Simulation summary

With LDA, we obtain for tetragonal TmNi2B2C (I4/mmm, tetragonal) an E_f of -0.59 eV/atom. Calculations on orthorhombic Ba2BiInS5 (Cmc21, orthorhombic) with PBE+D3 yield an E_f of -1.35 eV/atom. Calculations on fluorite CdF2 (Fm-3m) with PET-OMat (a learned potential that was trained on PBE), at its own relaxed structure and not DFT's yield an E_f of -2.18 eV/atom. In experiments on it, the formation enthalpy is -2.42 eV/atom (298 K, thermochemical tables). With LDA, we obtain for monoclinic BiVO2(SeO3)2 (P21/c, monoclinic) an E_f of -1.61 eV/atom. With r2SCAN+D4, we obtain for β-Ga2O3 an E_f of -2.14 eV/atom. In experiments on it, the formation enthalpy is -260.3 kcal/mol (β, 298 K). With HSE06, we obtain for cubic Ni2VGa (Fm-3m, cubic) an E_f of -0.34 eV/atom. Calculations on Cs2AgInCl6 double perovskite with vdW-DF2 yield an E_f of -1.65 eV/atom. With BLYP, we obtain for Nb2CAs MAX phase (P63/mmc) an E_f of -0.55 eV/atom. Calculations on rock-salt EuS with HSE06 yield an E_f of -2.32 eV/atom. Experimentally, it has a formation enthalpy of -443.5 kJ/mol, or -2.298 eV/atom. With revTPSS, we obtain for Mg7Si4O14(OH)2 (C2) an E_f of -2.64 eV/atom. With PBEsol, we obtain for tetragonal ScCu2 (I4/mmm, tetragonal) an E_f of -0.26 eV/atom. With PBEsol, we obtain for cubic CdIn2S4 an E_f of -0.63 eV/atom. Calculations on zinc-blende CuCl (F-43m, cubic) with vdW-DF-cx yield an E_f of -0.46 eV/atom. In the lab, it shows a formation enthalpy of -137.2 kJ/mol (nantokite, 298 K). With HSE06+D3, we obtain for orthorhombic RbTiO(AsO4) (Pna21, orthorhombic) an E_f of -2.27 eV/atom. Calculations on Zn4Si2O7(OH)2·H2O (Imm2) with rVV10 yield an E_f of -1.80 eV/atom. In experiments on Zn4Si2O7(OH)2·H2O (Imm2), the formation enthalpy is -3865 kJ/mol for Zn4Si2H4O10 (298.15 K, melt solution calorimetry). Calculations on zinc-blende AlAs (F-43m) with PET-OMat (a learned potential that was trained on PBE), at its own relaxed structure and not DFT's yield an E_f of -0.48 eV/atom. Measurements on AlAs (F-43m) find a formation enthalpy of -27.8 kcal/mol (298 K). With rev-vdW-DF2, we obtain for orthorhombic BiSeI (Pnma, orthorhombic) an E_f of -0.42 eV/atom. Measurements on it find a formation enthalpy of -102.4 kJ/mol (powder, 298 K, EMF with an ionic-liquid electrolyte). Calculations on tetragonal Tl6SeI4 (P4/mnc, tetragonal) with optB88-vdW yield an E_f of -0.61 eV/atom. Experimentally, Tl6SeI4 (P4/mnc) has a formation enthalpy of -609.7 kJ/mol, or -0.5745 eV/atom (298 K, EMF). With MS2, we obtain for cubic TiRh3 (Pm-3m, cubic) an E_f of -0.67 eV/atom. Calculations on Magnéli phase Ti4O7 with r²SCAN yield an E_f of -3.26 eV/atom. In the lab, it shows a formation enthalpy of -3389.6 kJ/mol (298 K). Calculations on rutile-type MnF2 with vdW-DF2 yield an E_f of -2.69 eV/atom. Experiment gives it a formation enthalpy of -803 kJ/mol, or -2.77 eV/atom (298 K). With MS2, we obtain for monoclinic Ca3WO6 (P21/c, monoclinic) an E_f of -2.87 eV/atom. In experiments on it, the formation enthalpy is -2933 kJ/mol (298 K). With vdW-DF3-opt2, we obtain for rhombohedral TlBiS2 (R-3m, rhombohedral) an E_f of -0.47 eV/atom. Calculations on CdI2-type MgI2 (P-3m1, trigonal) with optB88-vdW yield an E_f of -1.12 eV/atom. Experimentally, it has a formation enthalpy of -86 kcal/mol, or -1.24 eV/atom (298 K). Calculations on Hf2InC MAX phase with r²SCAN yield an E_f of -0.82 eV/atom. Calculations on cubic CaTiO3 (Pm-3m, cubic) with vdW-DF3-opt2 yield an E_f of -3.33 eV/atom. Experimentally, CaTiO3 (perovskite, Pnma) has a formation enthalpy of -1661 kJ/mol (298.15 K). With HSEsol, we obtain for AuIn2 (Fm-3m) an E_f of -0.29 eV/atom. Experiment gives it a formation enthalpy of -18 kcal/mol (298.15 K). With BEEF-vdW, we obtain for monoclinic Pb5S2I6 (C2/m, monoclinic) an E_f of -0.65 eV/atom. With revPBE+D3, we obtain for tetragonal RbSn2Br5 (I4/mcm, tetragonal) an E_f of -1.08 eV/atom. With r2SCAN+U, we obtain for layered LiCoO2 (R-3m, rhombohedral) an E_f of -1.70 eV/atom. Experiment gives LiCoO2 (R-3m) a formation enthalpy of -679.6 kJ/mol (powder, 300 K). With rVV10, we obtain for MnP-type PdGe (Pnma) an E_f of -0.39 eV/atom. With rVV10, we obtain for rhombohedral Bi2Te3 (R-3m) an E_f of -0.21 eV/atom. Experimentally, it has a formation enthalpy of -78.24 kJ/mol (298 K).